Computed values

With TM, we obtain for Zn2SSe in I41/amd, no. 141 a DOS within ~0.2 eV of EF of 0.249 states/eV per atom.
Calculations on UPt2P2 in P4/nmm, no. 129 with HISS yield a calculated band gap of 0.0 eV.
Calculations on CsSrBi in P4/nmm, no. 129 (pressure: 2 GPa) with PBEsol+D3(BJ) yield a hole effective mass (harmonic mean over directions) of 0.613 m0.
Calculations on Hg3Zn4Te7 in R3m, no. 160 (R3m site ordering, fraction of unlike pairs = 29%) with HSE06 hybrid DFT yield a calculated band gap of 0.8 eV.
With DFT (PBEsol), we obtain for BaMn2Ge2 in I4/mmm, no. 139 (+2% biaxial strain parallel to (001)) a strain-induced change in total energy of 4.653 meV/atom and a mean in-plane stress σ∥ (positive = tensile) of 1.896 GPa.
With r2SCAN meta-GGA, we obtain for BeHgGe2P4 in Aem2, no. 39 (remark: doubtful) a CBM effective mass of 0.28 m0.
Calculations on Ce2GeBr2 in P-3m1 with MS0 yield a net magnetic moment μ of 0.4 μB/atom.
Calculations on Co2PdPtFe8 in C2/m with r2SCAN meta-GGA yield a calculated band gap of 0.0 eV.
Calculations on AgAl7 in Fm-3m, no. 225 with vdW-DF yield a mean atomic volume of 17 Å^3/atom.
Calculations on Nb8CuNi3 in C2/m, no. 12 with r2SCAN meta-GGA yield a DOS within ~0.4 eV of EF of 0.769 states/eV per atom, a Voigt–Reuss–Hill shear modulus of 67.54 GPa, a Hill Young's modulus EH of 180.8 GPa, a νH of 0.338, a polycrystalline longitudinal sound velocity of 5.609 km s⁻¹ and a speed of sound (shear waves, polycrystal) of 2.773 km s⁻¹.
Calculations on CaHfN2O8 in P-3, no. 147 with DFT (PBEsol) yield a mean atomic volume of 11 Å^3/atom.
Calculations on Zr2HgAl in Amm2, no. 38 with BEEF-vdW yield a heat of formation of -0.2 eV per atom.
Calculations on KErO2 in R-3m, no. 166 with HSE06 hybrid DFT yield a maximum atom-resolved spin moment of 2.955 Bohr magnetons.
Calculations on Ti6MnCo in I4/mmm, no. 139 with DFT (PBEsol) yield a heat of formation of -0.2 eV per atom.
Calculations on Hf2IrPtCu2Al2 in P-4m2, no. 115 with PET-OMat-S (machine-learned potential) yield a stiffness matrix element C44 of 32.11 GPa, a νH of 0.440, a polycrystalline longitudinal sound velocity of 3.985 km s⁻¹, a speed of sound (shear waves, polycrystal) of 1.302 km s⁻¹ and a Debye temperature (elastic) of 176.2 K.
Calculations on PdIn2 in Fm-3m, no. 225 with DFT-LDA yield a DOS within ~0.2 eV of EF of 0.385 states/eV per atom and a Fermi-surface average of vF of 11.34 10⁵ m/s.
With HSE06 hybrid DFT, we obtain for PbSb3 in R-3m, no. 166 a calculated band gap of 0.0 eV.
Calculations on Zr3RuZn2 in I4/mmm, no. 139 (I4/mmm site ordering, fraction of unlike pairs = 56%) with r2SCAN+SOC (remark: doubtful: it includes the strain energy of another functional's geometry) yield a heat of formation of -0.4 eV per atom.
With HSE06 hybrid DFT, we obtain for Cu2Sb-type MnAlGe a net magnetic moment μ of 1.0 μB/atom. Measurements on it find a saturation moment per atom of 0.567 μB (Cu2Sb type).
Calculations on La4PtO8 in Cmmm, no. 65 with DFT (PBEsol) yield a mean atomic volume of 14 Å^3/atom.
Calculations on Fe3Ir5 in P2/m with MACE-MPA-0 (machine-learned potential) yield a heat of formation of 0.0 eV per atom.
With r2SCAN meta-GGA, we obtain for Zn4NiAuGa2 in P4/mmm, no. 123 a mean atomic volume of 15 Å^3/atom.
With HSE06+D3(BJ), we obtain for ZrTaSnS6 in Cm, no. 8 (+0.5% biaxial strain parallel to (001)) a calculated band gap of 0.0 eV.
With PET-OMat-S (machine-learned potential), we obtain for La2FeIr4Ge3 in P-4m2, no. 115 (remark: not the ground state; without LO-TO splitting) a highest optical phonon frequency at Γ of 260 1/cm.
Calculations on TiCo2Sn in P4/mmm with mBEEF yield a net magnetic moment μ of 0.5 μB/atom. When TiCo2Sn (L2_1 Heusler, Fm-3m) is measured, the saturation moment per atom is 0.4925 μB (5 K, SQUID magnetometry).
With DSH+SOC, we obtain for Hg2NI in P63/mmc, no. 194 a calculated direct gap Eg,dir of 2.027 eV.
With OFR2, we obtain for Co4Ni3Pd in P-6m2, no. 187 a heat of formation of 0.0 eV per atom.
With AM05, we obtain for Rb2TiBrCl5 in I4mm (+2.25% uniaxial strain along [110], other dimensions held) a calculated band gap of 1.8 eV.
With MS-B86bl, we obtain for Ta2Sn in I4/mmm, no. 139 a calculated band gap of 0.0 eV.
With DFT (PBEsol), we obtain for Hf2NiAl3 in R-3m a mean atomic volume of 16 Å^3/atom.
With DFT-LDA, we obtain for C4H9NS3 in P212121 a hole effective mass (harmonic mean over directions) of 1.846 m0.
Calculations on HgMg3Se2Te2 in R3m, no. 160 with HSE06 hybrid DFT yield a calculated band gap of 1.4 eV.